Q: What does GGA-PBE give for hcp gadolinium?
A: The rigidity modulus μ of the isotropic aggregate is 22.4 GPa, the polycrystalline elastic modulus E is 55.1 GPa, the aggregate Poisson's ratio is 0.232, the second-order elastic constant C11 is 67.6 GPa, the second-order elastic constant C12 is 22.1 GPa and the second-order elastic constant C13 is 14.8 GPa.
As measured, Gd (P63/mmc) has a shear modulus of 22.3 GPa (low reliability), a Young's modulus of 56.2 GPa (low reliability), a Poisson's ratio of 0.254 (hcp), a C11 of 67.8 GPa (single crystal), a C12 of 25.3 GPa (295 K, measured values compiled by Hearmon) and a C13 of 20.7 GPa (single crystal).

Task: estimate the r2SCAN+rVV10 result for Re2C [P63/mmc].
Answer: rigidity modulus μ of the isotropic aggregate 288 GPa, polycrystalline elastic modulus E 707 GPa, aggregate Poisson's ratio 0.228, second-order elastic constant C11 782 GPa, second-order elastic constant C12 240 GPa and second-order elastic constant C13 216 GPa

Task: estimate the revTPSS result for hcp Ho [P63/mmc].
Answer: rigidity modulus μ of the isotropic aggregate 29.4 GPa, polycrystalline elastic modulus E 72.1 GPa, aggregate Poisson's ratio 0.228, second-order elastic constant C11 80.1 GPa, second-order elastic constant C12 22.2 GPa and second-order elastic constant C13 25.2 GPa
Measurements on Ho (P63/mmc) find a shear modulus of 27.9 GPa (0 K), a Young's modulus of 65.2 GPa (hcp), a Poisson's ratio of 0.231 (hcp), a C11 of 76.5 GPa (295 K, measured values compiled by Hearmon), a C12 of 26.1 GPa (hcp, 300 K) and a C13 of 20.72 GPa (α, hcp, single crystal, 300 K, adiabatic).

Q: What does PBE+D3 give for NaMnF₃ (sodium manganese trifluoride) [Pnma]?
A: The rigidity modulus μ of the isotropic aggregate is 25.9 GPa, the polycrystalline elastic modulus E is 68.2 GPa, the aggregate Poisson's ratio is 0.319, the second-order elastic constant C11 is 113 GPa, the second-order elastic constant C12 is 43.2 GPa and the second-order elastic constant C13 is 51.4 GPa.

Task: estimate the r2SCAN+D4 result for cubic magnesium germanide.
Answer: rigidity modulus μ of the isotropic aggregate 50.7 GPa, polycrystalline elastic modulus E 117 GPa, aggregate Poisson's ratio 0.158, second-order elastic constant C11 126 GPa, second-order elastic constant C12 22.4 GPa and second-order elastic constant C13 22.4 GPa
As measured, Mg2Ge (Fm-3m) has a shear modulus of 46.8 GPa (Voigt average from measured stiffnesses), a C11 of 118 GPa (single crystal, 298 K, adiabatic) and a C12 of 23 GPa (single crystal, 298 K, adiabatic).

Q: What does r²SCAN give for NaCl-type yttrium monosulfide?
A: The rigidity modulus μ of the isotropic aggregate is 48.0 GPa, the polycrystalline elastic modulus E is 124 GPa, the second-order elastic constant C11 is 242 GPa, the second-order elastic constant C12 is 29.3 GPa, the second-order elastic constant C13 is 29.3 GPa and the second-order elastic constant C33 is 242 GPa.
When it is measured, the shear modulus is 48.9 GPa (from the elastic constants, on a single crystal), the Young's modulus is 125.5 GPa (single crystal, isotropic average of ultrasonic single-crystal elastic constants), the C11 is 250 GPa and the C12 is 20 GPa.

Task: estimate the GGA-PBEsol result for tetragonal tungsten disilicide.
Answer: rigidity modulus μ of the isotropic aggregate 200 GPa, polycrystalline elastic modulus E 467 GPa, aggregate Poisson's ratio 0.167, second-order elastic constant C11 443 GPa, second-order elastic constant C12 128 GPa and second-order elastic constant C13 101 GPa
In experiments on it, the shear modulus is 204 GPa, the Young's modulus is 468 GPa, the Poisson's ratio is 0.14, the C11 is 442.8 GPa, the C12 is 121.7 GPa and the C13 is 81 GPa.

Q: What does OFR2 give for hexagonal chromium monohydride?
A: The rigidity modulus μ of the isotropic aggregate is 165 GPa, the polycrystalline elastic modulus E is 410 GPa, the aggregate Poisson's ratio is 0.247, the second-order elastic constant C11 is 458 GPa, the second-order elastic constant C12 is 188 GPa and the second-order elastic constant C13 is 160 GPa.

Task: estimate the r2SCANh result for periclase (magnesium oxide).
Answer: rigidity modulus μ of the isotropic aggregate 139 GPa, polycrystalline elastic modulus E 328 GPa, aggregate Poisson's ratio 0.181, second-order elastic constant C11 320 GPa, second-order elastic constant C12 96.7 GPa and second-order elastic constant C13 96.7 GPa
In experiments on it, the shear modulus is 132 GPa (ceramic, 298 K, extrapolated to zero porosity), the Young's modulus is 310 GPa (ceramic, 298 K), the Poisson's ratio is 0.18 (rock salt, 293 K), the C11 is 286 GPa (single crystal, 298 K, adiabatic) and the C12 is 95.36 GPa.

Task: estimate the BLYP result for MgAgAs-type hafnium nickel tin.
Answer: rigidity modulus μ of the isotropic aggregate 67.0 GPa, polycrystalline elastic modulus E 168 GPa, aggregate Poisson's ratio 0.251, second-order elastic constant C11 206 GPa, second-order elastic constant C12 65.5 GPa and second-order elastic constant C13 65.5 GPa
When it is measured, the shear modulus is 65.9 GPa (half-Heusler, isotropic polycrystal, printed as c44, RUS), the Young's modulus is 161.1 GPa (half-Heusler, polycrystal, RUS) and the Poisson's ratio is 0.223 (half-Heusler, polycrystal, RUS).

Q: What does r2SCAN+D3 give for α-titanium?
A: The rigidity modulus μ of the isotropic aggregate is 54.5 GPa, the polycrystalline elastic modulus E is 142 GPa, the aggregate Poisson's ratio is 0.305, the second-order elastic constant C11 is 196 GPa, the second-order elastic constant C12 is 90.8 GPa and the second-order elastic constant C13 is 79.1 GPa.
Experiment gives it a shear modulus of 44.8 GPa (polycrystal, annealed), a Young's modulus of 116 GPa (hcp, 293 K), a Poisson's ratio of 0.32 (298 K), a C11 of 162.4 GPa (single crystal, 300 K), a C12 of 90 GPa (single crystal) and a C13 of 69 GPa (α, hexagonal close-packed, single crystal, 298 K, adiabatic).

Q: What does vdW-DF2 give for fcc copper?
A: The rigidity modulus μ of the isotropic aggregate is 32.5 GPa, the polycrystalline elastic modulus E is 88.3 GPa, the aggregate Poisson's ratio is 0.356, the second-order elastic constant C11 is 126 GPa, the second-order elastic constant C12 is 90.3 GPa and the second-order elastic constant C13 is 90.3 GPa.
When it is measured, the shear modulus is 45.4 GPa (polycrystal, 295 K, reviewed average of published measurements), the Young's modulus is 117 GPa (hard temper), the Poisson's ratio is 0.34 (fcc, 298 K), the C11 is 169.1 GPa (295 K, reviewed average of published adiabatic measurements) and the C12 is 121 GPa (fcc, single crystal, 298 K).